1. monoclinic Ca3Al2As4 (space group C2/c): r2SCAN+rVV10 density ρ 3.66 g/cm³, energy above the convex hull of competing phases -23 meV atom⁻¹, cohesive energy Ec 4.08 eV/atom; vs experimental value: density = 3.71 g/cm³ (X-ray density, X-ray diffraction)
2. NaF (space group Cmcm): r2SCAN+rVV10 cell volume per atom 13.9 Å³ per atom; vs experimental value: NaF (Fm-3m): volume = 12.44 Å³/atom (303 K, diffraction)